Calculated properties

We ran HSE on BaEr2CoO5 [Immm] and found that its maximum spin magnetic moment on a single atom is 2.973 Bohr magnetons.
When NaLi2MoO4 [P-42c] is calculated with HSE, the maximum spin magnetic moment on a single atom is 0.738 Bohr magnetons and the median optical transition energy is 9.039 eV.
We ran GGA-PBEsol on Ce$_{2}$In$_{8}$Pd [P4/mmm, no. 123] (+3% [100] uniaxial strain, lateral dimensions fixed) and found that its maximum spin magnetic moment on a single atom is 0.563 Bohr magnetons, its strain energy is 7.505 meV/atom and its axial stress under uniaxial loading (tensile positive) is 3.407 GPa.
When copper(II) metaarsenite (CuAs$_{2}$O$_{4}$) [P4$_{2}$/mbc, no. 135] is calculated with DFT-LDA, the maximum spin magnetic moment on a single atom is 0.000 Bohr magnetons.
When FeIO [P2/c, no. 13] is calculated with PBEsol+SOC, the maximum spin magnetic moment on a single atom is 3.572 Bohr magnetons and the maximum absolute local orbital moment is 0.053 Bohr magnetons.
When rhenium hexafluoride (ReF$_{6}$) [P$\bar{3}$1m, no. 162] is calculated with B1WC, the maximum spin magnetic moment on a single atom is 0.785 Bohr magnetons.
We ran HSE06+D3(BJ) on S$_{4}$Se$_{2}$Sn$_{2}$V [P$\bar{3}$m1, no. 164] and found that its maximum spin magnetic moment on a single atom is 1.213 Bohr magnetons.
We ran PBEsol+SOC on BaGdIO$_{6}$ [P312, no. 149] and found that its maximum spin magnetic moment on a single atom is 6.724 Bohr magnetons and its maximum absolute local orbital moment is 0.019 Bohr magnetons.
We ran GGA-PBEsol on tetragonal MgFeCu2N [P4/mmm] (remark: doubtful: two programs disagree under PBEsol) and found that its maximum spin magnetic moment on a single atom is 1.536 Bohr magnetons.
When Li3UO4 [I4/mmm] is calculated with GGA-PBEsol, the maximum spin magnetic moment on a single atom is 0.782 Bohr magnetons.
When Cl$_{6}$GeMn$_{2}$ [C2/m, no. 12] (++−− spin pattern) is calculated with CAM-B3LYP, the maximum spin magnetic moment on a single atom is 4.528 Bohr magnetons.
We ran HSE on NiSnCl6 [R-3] and found that its maximum spin magnetic moment on a single atom is 1.667 Bohr magnetons.
We ran HSE on FeO$_{6}$Sc$_{3}$ [Cmc2$_{1}$, no. 36] (remark: not the ground state) and found that its maximum spin magnetic moment on a single atom is 4.057 Bohr magnetons and its median optical transition energy is 9.509 eV.
When distrontium iridium tetroxide (Sr$_{2}$IrO$_{4}$) [P4/mmm, no. 123] (-3% biaxial (100) strain at constant perpendicular cell length) is calculated with HLE16, the maximum spin magnetic moment on a single atom is 1.605 Bohr magnetons. In experiments on unstrained Sr2IrO4 (tetragonal layered perovskite, I41/acd), the ordered moment is 0.208 μB (single crystal, for Ir, 4 K, single-crystal neutron diffraction).
When Fe$_{6}$In$_{2}$N [P4/mmm, no. 123] is calculated with HSEsol (remark: doubtful: the cells may be in different spin or electronic states, so their differences needn't come from the stated change), the maximum spin magnetic moment on a single atom is 2.879 Bohr magnetons.
We ran r²SCAN on S$_{4}$V$_{2}$Zr [Cm, no. 8] and found that its maximum spin magnetic moment on a single atom is 2.310 Bohr magnetons.